Calculated properties

Formula & Space group & Case & Functional & Remark & Result & measured \\
\hline
PdPt$_6$Ti & P4/mmm, no. 123 & -2% isotropic strain within the (001) plane & HSE06 hybrid DFT & - & computed band gap 0.00 eV & - \\
Br$_2$Cl$_4$Cs$_2$Hf & I4/mmm, no. 139 & - & optB88-vdW & doubtful & mean electron effective mass 1.73 m_e & - \\
FeOSe$_2$Y & C2/m, no. 12 & - & DFT (PBEsol) & - & volume 15.9 Å³/atom & - \\
Hf$_3$O$_8$Sn & I-42m, no. 121 & +3.6% isotropic strain within the (001) plane & DFT (PBEsol) & - & lowest optical phonon at the zone centre (negative if imaginary) -34.61 cm⁻¹; mean electronic relative permittivity 5.279; long-wavelength refractive index (mean over directions) 2.298; birefringence (extraordinary less ordinary index) -0.149 & - \\
Al$_2$Zn$_3$ & I4/mmm, no. 139 & - & r2SCAN meta-GGA & - & resistivity times mean free path, ρλ (along c) 7.240 10⁻¹⁶ Ω m² & - \\
O$_2$Si & P6$_3$22, no. 182 & uniaxial strain ε = +2.4% along [0001] & B1WC & without LO-TO splitting & highest zone-center phonon frequency 1219 cm-1 & unstrained O2Si (P42/mnm): highest zone-centre phonon 966.2 cm⁻¹ (Raman) \\
Cs$_3$LaLu$_2$S$_6$ & Cm, no. 8 & - & DFT-LDA & doubtful & mean electron effective mass 0.51 m_e & - \\
BeGaAlTe4 & I-4 & +0.8% biaxial strain in the (001) plane & PET-MAD-S 1.6+D3(BJ) (machine-learned potential) & - & lowest optical phonon at the zone centre (negative if imaginary) 74.05 cm⁻¹ & - \\
AuInSn$_2$ & P4/mmm, no. 123 & - & r2SCAN meta-GGA & - & formation energy 0.13 eV/atom & - \\
IrKS$_2$ & P-3m1, no. 164 & - & DFT (PBEsol) & without LO-TO splitting & highest zone-center phonon frequency 345 cm-1 & - \\
BeCdSSe & Pmn2$_1$, no. 31 & +1.6% isotropic strain within the (001) plane & HSE06+BSE & - & refractive index at 589 nm with excitons 2.691 & - \\
HfMoSi2C4 & P3m1 & -2% biaxial strain in the (0001) plane & HSE03 & - & computed band gap 0.00 eV & - \\
HfPdPtZn & I-4m2, no. 119 & - & r2SCAN+rVV10 & - & volume 15.7 Å³/atom & - \\
ZnSc2SSe3 & P1 & - & DFT (PBEsol) & - & volume 26.2 Å³/atom & - \\
Ga$_2$IrPdSr & I-4m2, no. 119 & - & SOGGA & - & computed band gap 0.00 eV & - \\
AlInMgSe$_4$ & I-4, no. 82 & - & BLYP & - & volume 30.0 Å³/atom & - \\